## Li7N2At [R3m, No. 160]
DFT-r2SCAN results
ab-plane effective electron mass: 0.29 m₀
electron effective mass along the c axis: 0.25 m₀

## Rb3CrO6H6 [R-3c, No. 167]
r²SCAN+U results
theoretical minimum vertical gap between the valence and conduction bands: 3.18 eV

## ZnPd3Zr2 [P4mm, No. 99]
DFT-r2SCAN results
bare conduction-electron plasma energy Ep: 3.53 eV
smallest principal value of unscreened ħω_p: 2.86 eV
energy of the lowest-lying plasmon: 11.57 eV
fraction of incident sunlight absorbed by an opaque specimen: 51 %
daylight transmission at 10 nm thickness: 25 %
hyperbolic bandwidth: 0.00 eV

## Pt9Cr2Hf [P4/mmm, No. 123]
DFT-r2SCAN results
shear modulus μ: 93.8 GPa
tensile modulus: 249 GPa
Poisson's ratio ν: 0.33
density: 18.5 g/cm3
bulk modulus −V(∂P/∂V): 239 GPa
universal anisotropy index A^U: 0.20

## NpCeNa2N4 [P2/m, No. 10]
r²SCAN shifted to the HSE06 gap results
zero-frequency electronic refractive index: 2.63
ε∞: 6.90
index of refraction at 589 nm: 2.89
long-wavelength refractive-index anisotropy: 0.667
optical birefringence at 589 nm: 0.835
absorption threshold for vertical transitions at α = 1 μm⁻¹: 2.43 eV

## RhAsSe [Pca2_1, No. 29]
r²SCAN+SOC results
valence-band spin splitting: 26 meV
spin splitting of the conduction band: 28 meV

## Sc6PtO12 [R-3, No. 148]
DFT-r2SCAN results
plasma frequency ωp: 0.58 eV
square root of the mean-square Fermi velocity: 0.90 ×10⁵ m/s
interconnect figure of merit ρλ: 146 ×10⁻¹⁶ Ω m²
minimum unscreened plasma frequency: 0.49 eV
largest principal plasma frequency: 0.72 eV
ρλ along the most favorable axis: 98.8 ×10⁻¹⁶ Ω m²

## C8H8CdN4S2 [C2/c, No. 15]
r²SCAN+rVV10 results
cell volume per atom: 11.8 Å^3/atom
experiment: volume 12.18 Å³/atom (150 K, diffraction)

## KTl2NpF8 [I-4m2]
DFT-r2SCAN results
effective hole mass parallel to the ab plane: 3.9 m₀
hole effective mass along [001]: 4.7 m₀

## K2H2Se [C2/c, No. 15]
r²SCAN shifted to the HSE06 gap results
absorption threshold for vertical transitions at α = 1 μm⁻¹: 4.56 eV
theoretical optical absorption onset relative to Eg: 0.07 eV
absorption threshold for vertical transitions at α = 10 μm⁻¹: 4.64 eV
absorption coefficient at 589 nm from direct transitions: 0.00 per μm
maximum theoretical PV efficiency for a 0.5-micrometer-thick absorber (direct absorption only): 0.0 %

## GaScBa [P4/nmm, No. 129]
DFT-r2SCAN results
plasma frequency ωp: 0.81 eV
square root of the mean-square Fermi velocity: 2.41 ×10⁵ m/s
interconnect figure of merit ρλ: 202 ×10⁻¹⁶ Ω m²
minimum unscreened plasma frequency: 0.71 eV
largest principal plasma frequency: 0.97 eV
ρλ along the most favorable axis: 153 ×10⁻¹⁶ Ω m²

## Li4O18 [P2_1/c, No. 14]
DFT-r2SCAN results
energy offset ΔE to the next same-spin valence band: 0.00 eV
energy separation between the spin-up and spin-down valence-band maxima: 0.54 eV

## AlGa2Cu2Sr [Cmcm, No. 63]
DFT-r2SCAN results
interband ε2 averaged over 800–2500 nm: 31

## MnRb3Br5 [I4/mcm, No. 140]
r²SCAN+U+rVV10 results
E_f: -1.76 eV atom⁻¹

## KPbPu2Cl8 [Pmmm]
r²SCAN+rVV10 results
magnetic moment at the Pu site: 5.17 Bohr magnetons

## Au7Sr2Ge [P-4m2, No. 115]
DFT-r2SCAN results
ε″ (interband, 3 eV): 6.9
ε″ (interband, 5 eV): 5.6

## TaGe2 [P6_222, No. 180]
DFT-r2SCAN results
tantalum 5d occupation number per atom: 4.2
occupied Ta 5d band centre relative to EF: -2.91 eV
germanium 4s occupation number per atom: 1.3
occupied Ge 4s band centre relative to EF: -9.07 eV
germanium 4p occupation number per atom: 2.7
occupied Ge 4p band centre relative to EF: -4.37 eV

## Zn2RhSc6 [Immm, No. 71]
DFT-r2SCAN results
reflectance at a wavelength of 450 nm: 46 %
reflectance at a wavelength of 550 nm: 58 %
reflectance at a wavelength of 633 nm: 58 %
reflectance at a wavelength of 650 nm: 57 %

## ZnHfSc2 [P4/mmm, No. 123]
DFT-r2SCAN results
B0: 80 GPa

## VBaF7 [P2_1/m, No. 11]
DFT-r2SCAN results
effective mass of electrons: 38.00 m₀

## IrNi2Ta [Amm2, No. 38]
DFT-r2SCAN results
L* (CIELAB colour): 81
a* value: -1
CIELAB b* (+ yellow, − blue): 1
chroma in the CIE L*a*b* colour space: 1

## BiPtBa2N [P4/mmm, No. 123]
r²SCAN+rVV10 results
DOS at EF: 0.26 per eV per atom

## C4H5AgN4S2 [P-1, No. 2]
r²SCAN+rVV10 results
E_hull: 205 meV per atom
cohesive energy of the solid: 4.43 eV atom⁻¹
density: 2.39 g/cm3

## Ga5Bi3O12 [Ia-3d, No. 230]
DFT-HSE06 results
theoretical minimum vertical gap between the valence and conduction bands: 4.56 eV
theoretical band gap with SOC: 3.78 eV
theoretical minimum direct band gap with spin-orbit coupling: 3.94 eV

## Ga3CuPt4La2 [P-4m2, No. 115]
DFT-r2SCAN results
ε″ (interband, 0.5 eV): 84
ε″ (interband, 0.75 eV): 54
ε″ (interband, 1 eV): 35
ε″ (interband, 1.25 eV): 28
ε″ (interband, 1.5 eV): 22
ε″ (interband, 2 eV): 15

## PtRh5Zr2 [Pbam, No. 55]
DFT-r2SCAN results
electric field gradient Vzz at Zr: 0.52 ×10²¹ V/m²
Zr quadrupolar asymmetry parameter ηQ: 0.11
abs(CQ) for Zr: 2.23 MHz
highest Zr NQR frequency: 0.666 MHz

## Ta2HfGaN2 [P6_3/mmc, No. 194]
DFT-r2SCAN results
cell volume per atom: 13.1 Å^3/atom

## HfNi12Ga3 [P4/mmm]
DFT-r2SCAN results
average volume of hafnium atoms by Bader partitioning: 11.7 Å³
average volume of nickel atoms by Bader partitioning: 11.5 Å³
average volume of gallium atoms by Bader partitioning: 11.0 Å³

## RhF4 [Fdd2, No. 43]
DFT-HSE06 results
theoretical minimum vertical gap between the valence and conduction bands: 2.08 eV

## TaTi4Ge3 [I4/mcm, No. 140]
DFT-r2SCAN results
reflectance at a wavelength of 450 nm: 48 %
reflectance at a wavelength of 550 nm: 46 %
reflectance at a wavelength of 633 nm: 47 %
reflectance at a wavelength of 650 nm: 48 %

## Th2AgLi3Te6 [C2/m, No. 12]
r²SCAN+rVV10 results
cell volume per atom: 29.1 Å^3/atom

## Li2Pt(OH)6 [P-3]
r²SCAN+rVV10 shifted to the HSE06 gap results
absorption threshold for vertical transitions at α = 1 μm⁻¹: 4.88 eV
theoretical optical absorption onset relative to Eg: 0.35 eV
absorption threshold for vertical transitions at α = 10 μm⁻¹: 5.06 eV
absorption coefficient at 589 nm from direct transitions: 0.00 per μm
maximum theoretical PV efficiency for a 0.5-micrometer-thick absorber (direct absorption only): 0.0 %